DFT results

Calculations on orthorhombic MoP (space group Pnma) with r2SCAN (remark: without LO-TO splitting) yield a highest Γ-point phonon frequency of 410 cm⁻¹. In the lab, MoP (P-6m2) shows a highest zone-centre phonon of 409 cm⁻¹ (single crystal, Raman at room temperature). Calculations on Ti2HfVGe2 (space group P-4m2) with HSE06 (remark: without LO-TO splitting) yield a highest Γ-point phonon frequency of 325 cm⁻¹. With r2SCAN+D3(BJ), we obtain for 1T-ZrTe2 (space group P-3m1) (+3% uniaxial strain along [11-20], other dimensions held) (remark: without LO-TO splitting) a highest Γ-point phonon frequency of 210 cm⁻¹. With MACE-MPA-0 (machine-learned potential), we obtain for tetragonal CaTiNi2 (space group P4/mmm) (remark: without LO-TO splitting) a highest Γ-point phonon frequency of 204 cm⁻¹. Calculations on trigonal Ba3HfZrTiO9 (space group P3m1) (+2% biaxial strain parallel to (0001)) with r2SCAN (remark: without LO-TO splitting) yield a highest Γ-point phonon frequency of 755 cm⁻¹. With PET-OMat-S (machine-learned potential), we obtain for Ga2AlBSb4 (space group P-42m) (remark: without LO-TO splitting) a highest Γ-point phonon frequency of 454 cm⁻¹. Calculations on Al4P2AsSb (space group Pmm2) (at 1 GPa) with PBEsol (remark: without LO-TO splitting) yield a highest Γ-point phonon frequency of 407 cm⁻¹. Calculations on rhombohedral Y2Rh3Zn (space group R-3m) with PET-MAD-S 1.6 (machine-learned potential) (remark: without LO-TO splitting) yield a highest Γ-point phonon frequency of 279 cm⁻¹. Calculations on tetragonal Y3Co2Ga (space group P4/mmm) with PBEsol (remark: without LO-TO splitting) yield a highest Γ-point phonon frequency of 201 cm⁻¹. Calculations on PtNiO4 (space group C2/m) with r2SCAN+D3(BJ) (remark: without LO-TO splitting) yield a highest Γ-point phonon frequency of 629 cm⁻¹. With LDA, we obtain for rhombohedral GeBi2Te4 (space group R-3m) (remark: without LO-TO splitting) a highest Γ-point phonon frequency of 153 cm⁻¹. When it is measured, the highest zone-centre phonon is 159.8 cm⁻¹ (single crystal, 4 K, Raman scattering). With PBEsol, we obtain for Ge3SnO8 (space group C2/m) (remark: without LO-TO splitting) a highest Γ-point phonon frequency of 792 cm⁻¹. With SevenNet-l3i5 (machine-learned potential), we obtain for tetragonal Nb8Ir (space group I4/mmm) (remark: without LO-TO splitting) a highest Γ-point phonon frequency of 189 cm⁻¹. With r2SCAN, we obtain for orthorhombic Li2CaI4 (space group Cmmm) (remark: without LO-TO splitting) a highest Γ-point phonon frequency of 260 cm⁻¹. Calculations on tetragonal Ba3In2Zn (space group P4/mmm) with PET-OMAD-S (machine-learned potential) (remark: without LO-TO splitting) yield a highest Γ-point phonon frequency of 97 cm⁻¹. Calculations on hexagonal Mg3Rh2PdIn3 (space group P-62m) with PBEsol (remark: without LO-TO splitting) yield a highest Γ-point phonon frequency of 299 cm⁻¹. With HSE06, we obtain for orthorhombic RuPtO4 (space group Cmmm) (at 2 GPa) (remark: without LO-TO splitting) a highest Γ-point phonon frequency of 786 cm⁻¹. With HSE06, we obtain for BaAs2 (space group C2/c) (remark: without LO-TO splitting) a highest Γ-point phonon frequency of 143 cm⁻¹. With MACE-MPA-0 (machine-learned potential), we obtain for cubic Os3Al (space group Fm-3m) (remark: without LO-TO splitting) a highest Γ-point phonon frequency of 228 cm⁻¹. Calculations on triclinic ordered CaAl0.75Ga0.25AsO (space group P1) with r2SCAN (remark: without LO-TO splitting) yield a highest Γ-point phonon frequency of 675 cm⁻¹. Calculations on SnPbGe2Si8 (space group P1) (+1.2% biaxial strain in the (010) plane) with r2SCAN (remark: without LO-TO splitting) yield a highest Γ-point phonon frequency of 490 cm⁻¹. Calculations on TiTaGaC (space group P-3m1) with PBEsol (remark: without LO-TO splitting) yield a highest Γ-point phonon frequency of 700 cm⁻¹. Calculations on LiScAuAl (space group F-43m) with PBEsol (remark: without LO-TO splitting) yield a highest Γ-point phonon frequency of 380 cm⁻¹. Calculations on Si5CGe4 (space group I-4m2) (+1.2% shear strain between [110] and [001]) with PET-OMAD-S (machine-learned potential) (remark: without LO-TO splitting) yield a highest Γ-point phonon frequency of 543 cm⁻¹. With r2SCAN+D3(BJ), we obtain for orthorhombic SiSSe (space group Ima2) (at 8 GPa) (remark: without LO-TO splitting) a highest Γ-point phonon frequency of 615 cm⁻¹. Calculations on cubic Rb4AuCl3 (space group Pm-3m) with r2SCAN (remark: without LO-TO splitting) yield a highest Γ-point phonon frequency of 115 cm⁻¹. Calculations on hexagonal FeGe with HSE06 (remark: without LO-TO splitting) yield a highest Γ-point phonon frequency of 305 cm⁻¹. Experimentally, FeGe (cubic B20, P213) has a highest zone-centre phonon of 290 cm⁻¹ (single crystal, far-infrared reflectivity). With SevenNet-0 (machine-learned potential), we obtain for orthorhombic Na5H4Cl (space group Immm) (remark: without LO-TO splitting) a highest Γ-point phonon frequency of 751 cm⁻¹. Calculations on tetragonal CsNaPdH2 (space group I4mm) with r2SCAN (remark: without LO-TO splitting) yield a highest Γ-point phonon frequency of 1754 cm⁻¹. Calculations on triclinic ZnPbSn2P3Sb (space group P1) (+1% biaxial strain parallel to (100)) with PET-OMAD-S (machine-learned potential) (remark: without LO-TO splitting) yield a highest Γ-point phonon frequency of 323 cm⁻¹. With r2SCAN, we obtain for tetragonal RbLi2F3 (space group I4/mmm) (remark: without LO-TO splitting) a highest Γ-point phonon frequency of 475 cm⁻¹. Calculations on WC-type RuB (+1% biaxial strain parallel to (10-10)) with PET-OMAD-S (machine-learned potential) (remark: without LO-TO splitting) yield a highest Γ-point phonon frequency of 551 cm⁻¹.